Calculated properties

## defect chalcopyrite ZnGa2S4 (space group #82), [100] axis strained uniaxially by -1%
r²SCAN results
atomic volume: 20.8 Å³/atom

## cubic LuAuSn (space group #216)
GGA-PBEsol results
atomic volume: 23.6 Å³/atom
measured: volume 23.58 Å³/atom (diffraction)

## tetragonal BaMoS4 (space group #88), [001] axis strained uniaxially by -2%
GGA-PBEsol results
atomic volume: 27.2 Å³/atom

## CdZnSSe (space group Pmm2)
LDA results
atomic volume: 23.2 Å³/atom

## cubic AlF3
GGA-PBEsol results
atomic volume: 11.7 Å³/atom
measured: AlF3 (R-3c): volume 10.92 Å³/atom (diffraction)

## orthorhombic Pd2GeSi (space group #26)
GGA-PBEsol results
atomic volume: 15.2 Å³/atom

## tetragonal HfZrC2 (space group #123), [001] axis strained uniaxially by -2.4%
PET-MAD-S 1.6 (machine-learned potential) results
atomic volume: 12.6 Å³/atom

## monoclinic ScCu2InO4 (space group #12), under biaxial strain of -1.5% in the (001) plane
MACE-MPA-0 (machine-learned potential) results
atomic volume: 13.6 Å³/atom